Calculated properties

## B31 nickel monosilicide
GGA-PBEsol results
lattice constant a: 5.113 Å
lattice constant b: 3.355 Å
lattice constant c: 5.503 Å
density: 6.106 g/cm³
mean distance to the nearest neighbour: 2.264 Å
shortest distance between two atoms: 2.264 Å
observed: a = 5.173, b = 3.338, c = 5.605 Å (diffraction, on the paper's own axes), density = 5.92 g/cm³ (orthorhombic, theoretical density)

## Nb$_{4}$TiN$_{5}$ (I4/mmm), (110) surface plane, 6.6 Å thick layer
GGA-PBE results
work function: 3.04 eV